DFT results

| compound | symmetry | measured | theory | remark | result |
|---|---|---|---|---|---|
| tetragonal Al2GeSe | I-42d | - | HSE | - | calculated Eg^dir 1.99 eV; calculated SOC-corrected band gap 1.79 eV |
| orthorhombic Ra3SnO4 | Pmn2_1 | - | HSE | - | calculated Eg^dir 3.59 eV |
| tetragonal CdBe4Te5 | I-4 | - | HSE | - | calculated Eg^dir 3.31 eV; calculated SOC-corrected band gap 2.55 eV |
| rhombohedral Ag6(TeO6)(O2) | R-3 | - | HSE | - | calculated Eg^dir 0.71 eV |
| orthorhombic NaSCN | Pnma | - | HSE | - | calculated Eg^dir 5.46 eV |
| orthorhombic Pr3BiO4Br4 | Pmm2 | - | HSE | 4f levels left out | calculated Eg^dir 4.71 eV; calculated SOC-corrected band gap 3.98 eV |
| orthorhombic Cs2Zn3S4 | Ibam | - | HSE | - | calculated Eg^dir 3.99 eV |
| rhombohedral Cs4MgCl6 | R-3c | - | HSE | - | calculated Eg^dir 6.06 eV |
| delta-SrSiO3 | - | SrSiO3 (hexagonal SrSiO3): density 3.65 g/cm³ (single crystal) | HSE | - | calculated Eg^dir 6.17 eV; calculated SOC-corrected band gap 6.17 eV; mass density 3.81 g/cc; energy above the convex hull of competing phases 20 meV/atom |
| orthorhombic Tl5Nb2S4Br9 | Immm | - | HSE | - | calculated Eg^dir 2.62 eV |
| rhombohedral La(HCO2)3 | R3m | - | HSE | - | calculated Eg^dir 6.17 eV |
| HfOS | P213 | - | HSE | - | calculated Eg^dir 4.77 eV; calculated SOC-corrected band gap 3.89 eV; mass density 8.22 g/cc; energy above the convex hull of competing phases 2 meV/atom |
| monoclinic TeSe6Cl2 | C2/c | - | HSE | - | calculated Eg^dir 2.45 eV; calculated SOC-corrected band gap 2.35 eV |
| Mg2InSbN4 | Pc | - | HSE | - | calculated Eg^dir 2.34 eV |
| TlInS2-III | - | TlInS2 (layered, C2/c): smallest direct gap 2.58 eV (10 K, absorption and reflection spectroscopy) | HSE | - | calculated Eg^dir 2.01 eV |
| SrIn2S4 | Pnma | - | HSE | - | calculated Eg^dir 2.53 eV |
| CaZnSe2 | P-4m2 | - | HSE | - | calculated Eg^dir 2.73 eV |
| orthorhombic CsNdHgTe3 | Cmcm | - | HSE | 4f levels left out | calculated Eg^dir 1.70 eV; calculated SOC-corrected band gap 1.48 eV |
| Cu2SiSeS2 | Imm2 | - | HSE | - | calculated Eg^dir 1.34 eV |
| orthorhombic Ba2CdAs2 | Ibam | - | HSE | - | calculated Eg^dir 1.44 eV; calculated SOC-corrected band gap 1.18 eV |
| Cu2TeSe3 | Cc | - | HSE06+D3 | - | calculated Eg^dir 1.61 eV; calculated SOC-corrected band gap 1.10 eV; mass density 6.27 g/cc; energy above the convex hull of competing phases 9 meV/atom |
| scheelite SrWO4 | - | - | HSE | - | calculated Eg^dir 6.05 eV |
| AgZn2O(BO3) | P21/c | - | HSE | - | calculated Eg^dir 3.03 eV |
| PmS2 | P21/c | - | HSE | 4f levels left out | calculated Eg^dir 1.75 eV |
| Mg3HgTe4 | P-43m | - | r²SCANh | - | calculated Eg^dir 2.07 eV; mass density 4.78 g/cc; energy above the convex hull of competing phases 9 meV/atom |
| Ag2ZnSiS4 | Pmn21 | Ag2ZnSiS4 (Pc): optical gap 3.28 eV; Ag2ZnSiS4 (monoclinic, Pc): band gap 3.28 eV (direct), density 4.366 g/cm³ (calculated from X-ray cell) | HSE | - | calculated Eg^dir 2.51 eV; calculated SOC-corrected band gap 2.51 eV; mass density 4.30 g/cc; energy above the convex hull of competing phases 14 meV/atom |
| rhombohedral Ga7Te10 | R32 | - | HSE | - | calculated Eg^dir 1.62 eV |
| Cd4ZnS5 | R3m | - | HSE | - | calculated Eg^dir 2.20 eV; calculated SOC-corrected band gap 2.17 eV |
| rhombohedral SbSiTe3 | R-3 | band gap 0.6 eV (powder, optical absorption edge) | HSE06+D3 | - | calculated Eg^dir 0.71 eV; calculated SOC-corrected band gap 0.42 eV; mass density 5.94 g/cc; energy above the convex hull of competing phases -22 meV/atom |
| monoclinic Ag2ZnSiSe3S | Cm | - | HSE06+D3 | - | calculated Eg^dir 1.77 eV; calculated SOC-corrected band gap 1.67 eV; mass density 5.36 g/cc; energy above the convex hull of competing phases 49 meV/atom |
| monoclinic RuAsTe | P2_1/c | - | HSE | - | calculated Eg^dir 1.86 eV |
| Mn3Nb6O11 | P-3m1 | - | HSE | - | calculated Eg^dir 1.67 eV; calculated SOC-corrected band gap 1.27 eV |